[SevenNet-0 (machine-learned potential)] tetragonal Na₄PtO₄ (I4/m, No. 87): formation energy = -1.19 eV atom⁻¹
[HSE03] monoclinic Bi₂RuFeO₆ (C2/m, No. 12): net magnetic moment μ = 0.60 μB per atom
[PET-OMAD-S+D3(BJ) (machine-learned potential)] trigonal MoSSe (P-3m1, No. 164): mean atomic volume = 17.5 Å^3/atom
[PW91] orthorhombic YBi₂ (Cmce, No. 64): mean atomic volume = 31.0 Å^3/atom
[PBEsol+U] CdFe2O4 (I41/amd), +2% biaxial strain in the (001) plane: highest spin magnetic moment among all atomic sites = 3.944 μ_B
[PBE] tetragonal Mn₄CoC₂P (I4/mcm, No. 140): mean atomic volume = 9.1 Å^3/atom
[PBEsol] Hf2N2O (Cmc21) (remark: doubtful): directionally averaged hole effective mass (harmonic mean) = 1.925 m0
[PBE] SnGeSi4N8 (Pm), -1% biaxial strain in the (001) plane: strain energy = 2.579 meV per atom, average in-plane normal stress (+ tensile, − compressive) = -3.350 GPa
[MACE-MPA-0 (machine-learned potential)] Ca2LaTaO6 (I4/m): mean atomic volume = 14.8 Å^3/atom
[HSE06@PBE] trigonal SrGaSiH (P3m1, No. 156): theoretical direct band gap = 1.777 eV
[PBEsol] tetragonal HfGeSi₂O₈ (I-4m2, No. 119), -1% biaxial strain in the (110) plane: mean atomic volume = 10.0 Å^3/atom
[PBE] monoclinic ZrWSb₂O₂ (Cm, No. 8): mean atomic volume = 22.3 Å^3/atom
[PBE] rutile HfO2 (P42/mnm): formation energy = -3.44 eV atom⁻¹ [lab value: HfO2 (phase not stated): formation enthalpy = -271 kcal/mol (298 K)]
[HSE06@PBE] monoclinic Mg₂Cd₂Te₃Se (C2, No. 5), -1% biaxial strain in the (001) plane: theoretical direct band gap = 2.201 eV
[PBE] Pb2ZrRuO6 (R3m) (remark: doubtful): highest spin magnetic moment among all atomic sites = 1.389 μ_B
[GW (G0W0@PBE)] trigonal ScIn₂GaN₄ (P3m1, No. 156), at 7.5 GPa: theoretical bandgap = 1.63 eV
[PBEsol] tetragonal CrNbN₂ (P4/mmm, No. 123), spins alternating (110) planes: mean atomic volume = 9.7 Å^3/atom
[PBEsol] trigonal ordered Ge₀.₂₅Si₀.₇₅C (P3m1, No. 156), -0.75% biaxial strain in the (0001) plane (remark: without LO-TO splitting): top zone-centre optical mode = 901 cm^-1
[PBEsol] hexagonal LaNiZn (P-62m, No. 189) (remark: doubtful: it includes the strain energy of another functional's geometry): formation energy = -0.34 eV atom⁻¹
[PBE] RbCaI3 (Pnma) (remark: doubtful): directionally averaged hole effective mass (harmonic mean) = 0.944 m0
[revPBE] rhombohedral PbCdS₂ (R-3m, No. 166), on the lattice of PbHgS2: theoretical direct band gap = 1.118 eV
[HSE03] monoclinic YSc₂In₃N₆ (C2/m, No. 12), +1% biaxial strain in the (010) plane: theoretical direct band gap = 2.952 eV
[PBEsol] ZnSnH6 (R-3m), at 20 GPa: unit-cell edge length a = 3.261 Å, c-axis length = 17.33 Å, crystal density = 5.936 g/cm³, mean NN distance = 1.802 Å, average distance from the Sn site to its 14 nearest neighbors = 2.265 Å
[r2SCAN] orthorhombic MoAg (Cmmm, No. 65): formation energy = 0.54 eV atom⁻¹
[PBE+D3(BJ)] AlB5As6 (Amm2): crystal density = 3.964 g/cm³, mean NN distance = 1.979 Å, unit-cell edge length a = 7.025 Å, lattice constant b = 3.451 Å, c-axis length = 18.33 Å, mean first-shell distance at the As site = 1.977 Å
[PBEsol] fluorite-type PtAl₂, on the lattice of PtGa2: lowest zone-center optical phonon frequency (negative if imaginary) = 231.3 cm^-1
[EAM (force field)] trigonal Fe₂CoNi (P3m1, No. 156): G_VRH = 41.84 GPa, Hill-averaged Young's modulus = 114.0 GPa, C11 = 204.6 GPa, C12 = 150.3 GPa, C13 = 68.29 GPa, C33 = 261.3 GPa
[LDA] w-BN (P63mc): mean atomic volume = 5.8 Å^3/atom [lab value: BN (F-43m): volume = 5.91 Å³/atom (diffraction)]
[HSE06@PBE] monoclinic Bi₂Sb₂S₃Te₃ (Cm, No. 8), +2% biaxial strain in the (010) plane: theoretical bandgap = 0.95 eV
[PET-OMAD-S (machine-learned potential)] InGaP2 (P3m1): formation energy = -0.27 eV atom⁻¹
[WC] orthorhombic ordered TiSi₀.₅Sn₀.₅ (Pmmm, No. 47): DOS near E_F (about ±0.2 eV) = 0.655 states/eV per atom
[SevenNet-0 (machine-learned potential)] tetragonal Ti₂Ta₂Co₅Ni (P4/mmm, No. 123): formation energy = -0.26 eV atom⁻¹